Computed values

compound  space group  case  theory  remark  result  experimental value
cubic intermetallic CaTiIrGa  F-43m  -  GGA-PBEsol  -  aggregate compressional wave velocity VP 4.766 km/s; polycrystalline transverse sound velocity 2.403 km/s; Debye temperature from elastic constants 316.8 K  -
AgHg2TlS4  I-42m  -  LC-ωPBE  doubtful  calculated largest energy gap near the Fermi level 4.827 eV; calculated energy of the lowest unoccupied state relative to the highest occupied state 4.827 eV  -
monoclinic iridium diphosphide (IrP2)  P21/c  (010) slab, 5.8 Å slab  HSE06 hybrid DFT  -  E_vac − E_VBM 5.63 eV  -
tetragonal yttrium palladium telluride (YPd5Te)  P4/mmm  neutral Y_i defect, 28-atom supercell, referenced to the pure elements  HSE06 hybrid DFT  doubtful: it includes the strain energy of another functional's geometry  formation energy E_f -0.77 eV  -
LaIrSbO  P4/nmm  -  r2SCAN meta-GGA  -  unit cell dimension a 4.221 Å; lattice constant c 9.024 Å; density 9.686 g/cm^3; nearest-neighbor distance averaged over all atoms 2.505 Å; shortest interatomic distance 2.406 Å  -
trigonal lanthanum platinum palladium silicide (LaPt2PdSi2)  P-3m1  (10-10) slab, 10.9 Å slab  r²SCAN+SOC  -  WF 4.53 eV  -
triclinic ferric chloride (FeCl3)  P1  Mn_Fe defect (site 1 of 2), substitution level 1/8  rVV10  -  calculated largest energy gap near the Fermi level 0.484 eV; calculated energy of the lowest unoccupied state relative to the highest occupied state 0.484 eV  -
monoclinic hafnium ruthenium silicide (Hf2RuSi2)  C2/m  neutral V_Ru defect, cell size N_atoms = 30  SOGGA  -  density of states within about 0.4 eV of the Fermi energy 0.506 states/eV per atom  -
Hf3TiS4Se4  Pm  sheet, 2 layers  HSE06+D3  -  nearest-neighbor distance averaged over all atoms 2.531 Å; geometric thickness (center to center of the outermost atoms) 9.536 Å; mean layer spacing 6.230 Å  -
rhombohedral Ir3La8SeTe4  R-3m  -  r2SCAN meta-GGA  -  unit cell dimension a 8.699 Å; lattice constant c 22.76 Å  -
Pb4SSe2Te  P2/m  -  HSE06 hybrid DFT  -  calculated largest energy gap near the Fermi level 0.633 eV; calculated energy of the lowest unoccupied state relative to the highest occupied state 0.633 eV  -
Pd5Ag  P4/mmm  -  GGA-PBEsol  -  density of states within about 0.4 eV of the Fermi energy 1.422 states/eV per atom  -
triclinic ordered In0.875Ga0.125Se0.75S0.25  P1  neutral Ga_In defect (site 6 of 7), cell size N_atoms = 32  HSE06+D3(BJ)  -  calculated largest energy gap near the Fermi level 1.226 eV; calculated energy of the lowest unoccupied state relative to the highest occupied state 1.226 eV  -
orthorhombic strontium copper oxide (Sr2Cu3O5)  Cmmm  -  HSE06 hybrid DFT  -  density of states within about 0.4 eV of the Fermi energy 0.154 states/eV per atom  -
rhombohedral zirconium titanium molybdenum carbide (Zr2TiMoC4)  R3m  Ge_C defect (next to 3 Mo and 3 Zr), substitution level 1/16  HSE06 hybrid DFT  doubtful: the cell, or its vacuum, may be too small for this result  density of states within about 0.4 eV of the Fermi energy 0.150 states/eV per atom  -
SrFeRhAs2  I-4m2  (100) surface, 6.0 Å film  GGA-PBEsol  -  net magnetic moment μ 0.37 μ_B/atom  -
trigonal intermetallic Y3Ag2Al (10-10) surface  P-3m1  8.7 Å slab  TM  -  density of states within about 0.2 eV of the Fermi energy 0.887 states/eV per atom  -
monoclinic zinc indium telluride (ZnIn5Te8)  C2  -  r2SCAN meta-GGA  -  unit cell dimension a 8.960 Å; unit-cell parameter b 12.61 Å; lattice constant c 8.956 Å  -
intermetallic Ta4Rh  -  thin (110)-oriented layer, approx. thickness: 10 Å, orientation: {310} (parent cubic basis), substitution: Ti for outermost Ta  r2SCAN meta-GGA  -  density of states within about 0.2 eV of the Fermi energy 1.050 states/eV per atom  -
SrZn2In  R3m  -  HSE06 hybrid DFT  -  density of states within about 0.4 eV of the Fermi energy 0.389 states/eV per atom  -
Cu2HgSiSe4  Pmn21  Sb substituting for Hg, 1 in 4  HSE06 hybrid DFT  -  calculated largest energy gap near the Fermi level 1.083 eV; calculated energy of the lowest unoccupied state relative to the highest occupied state 0.000 eV  -
monoclinic AsGeW  C2/m  neutral Ge_i defect, cell size N_atoms = 36  r2SCAN meta-GGA  doubtful: the result may have an error that comes from the set-up or the analysis  largest displacement of a host atom 1.946 Å  -
monoclinic intermetallic Sr3Au2In7  C2/m  Sn_In defect (7-fold site), substitution level 1/21  BEEF-vdW  doubtful: it includes the strain energy of another functional's geometry  substitution energy -0.03 eV  -
tetragonal lanthanum vanadate  -  -  HISS  -  calculated largest energy gap near the Fermi level 5.433 eV; calculated energy of the lowest unoccupied state relative to the highest occupied state 5.433 eV  LaVO4 (P21/c): optical gap 3.4 eV (roughly, from a Tauc plot that assumes an indirect gap, at room temperature, by diffuse reflectance, on a polycrystal)
trigonal molybdenum vanadium carbide (MoVC2)  P-3m1  (10-10) slab, 7.4 Å slab  DFT-LDA  -  WF 4.87 eV  -
monoclinic C3S2Ti6  C2/m  -  r2SCAN meta-GGA  -  heat of formation -1.23 eV/atom  -
D022 vanadium trialuminide  -  -  MS-PBEl  doubtful: the average over energy may be far from the value at the Fermi level itself, and can even change the other way  density of states within about 0.4 eV of the Fermi energy 0.258 states/eV per atom  -
NbPtCu  P-6m2  (11-20) surface, 6.5 Å film  r²SCAN+SOC  -  WF 4.80 eV  -
Ag4Al5  P-1  (010) surface, 8.5 Å film  HSEsol  -  density of states within about 0.2 eV of the Fermi energy 0.224 states/eV per atom  -
Ag2CuSbS4  I-42m  Te substituting for S, 1 in 16  r2SCAN meta-GGA  -  substitution energy 0.58 eV  -
alpha-lithium nitridovanadate  -  neutral vanadium antisite on the Li site (next to 4 Li, 4 N and 2 V), cell size N_atoms = 48  M08-SO  doubtful  calculated largest energy gap near the Fermi level 4.929 eV  -
rhombohedral intermetallic Ca2Rh3Ni  R-3m  Pt_Ni defect, substitution level 1/4  GGA-PBEsol  -  substitution energy -1.11 eV  -